Compound, Symmetry, observed, Method, Volume [Å³ per atom]
hexagonal cobalt, P6/mmm, "Co (Fm-3m): volume 11.13 Å³/atom (291 K, diffraction)", r²SCAN, 10.8
orthorhombic In₄RhBa, Cmcm, -, r²SCAN, 25.7
hexagonal Ga₃CoZr₂, P6₃/mmc, -, r²SCAN, 16.2
tetragonal RhNi₃La₂Si₄, P4̄m2, -, r²SCAN, 16.4
orthorhombic MgKCsH₄, Cmcm, -, r²SCAN, 18.0
Y8C3Te2, P-1, -, r²SCAN, 25.8
orthorhombic Al₂Ga₈NiLa₃, Pmmm, -, r²SCAN, 20.3
rhombohedral tin disulfide, R3̄m, -, r2SCAN+rVV10, 23.3
orthorhombic Ag₂MgSrGe, Imm2, -, r²SCAN, 23.1
triclinic Yb₂SiO₇C, P1̄, -, r²SCAN, 11.1
CeEuAl3O7, Cmm2, -, r2SCAN+U, 13.4
monoclinic Ac₄N₂Te₂Se, C2/m, -, r2SCAN+rVV10, 30.0
tetragonal SnHgTl₂S₄, I4̄2m, -, r2SCAN+rVV10, 25.5
Cr4GeC2As, P-6m2, -, r²SCAN, 11.9
cubic InNaBr₂, Fd3̄m, -, r2SCAN+rVV10, 30.5
monoclinic Fe₃Sr₅F₁₉, Cc, -, r2SCAN+U, 13.9